First-principles data

We ran DFT-PBE on the HfTiO₄ (001) surface [P2₁] (15.1 Å film) and found that its electron affinity is 1.78 eV.
When MgSiO₃ [C2/m] is calculated with MACE-MPA-0 (machine-learned potential), the shear modulus (Hill average) is 80.37 GPa, the Young's modulus (Hill average) is 198.2 GPa, the Poisson's ratio (Hill average) is 0.233, the longitudinal speed of sound in a polycrystal is 8.492 km/s, the transverse speed of sound in a polycrystal is 5.012 km/s and the elastic Debye temperature is 757.0 K. As measured, MgSiO3 (enstatite, Pbca) has a Debye temperature of 734 K (298 K, from elastic constants). As measured, MgSiO3 (orthorhombic) has a Poisson's ratio of 0.216 (single crystal, 298 K, Hill average from single-crystal elastic constants, Brillouin scattering). As measured, MgSiO3 (perovskite (GdFeO3 type), Pnma) has a shear modulus of 184.2 GPa (Hill average). As measured, MgSiO3 (perovskite, Pnma) has a longitudinal speed of sound of 11.1 km/s (298 K) and a transverse speed of sound of 6.69 km/s (298 K, isotropic average). As measured, MgSiO3 (phase not stated) has a Young's modulus of 90 GPa (ceramic).
We ran DFT-PBE on a (110)-oriented slab of Nb (about 12 Å thick) and found that its work function is 4.50 eV.
We ran DFT (LDA) on an atomically thin sheet of rhombohedral WS₂ (4 layers) (remark: doubtful) and found that its ionization potential is 5.13 eV. When WS2 (R3m) is measured, the ionisation energy is 5.74 eV (film, 1 layer).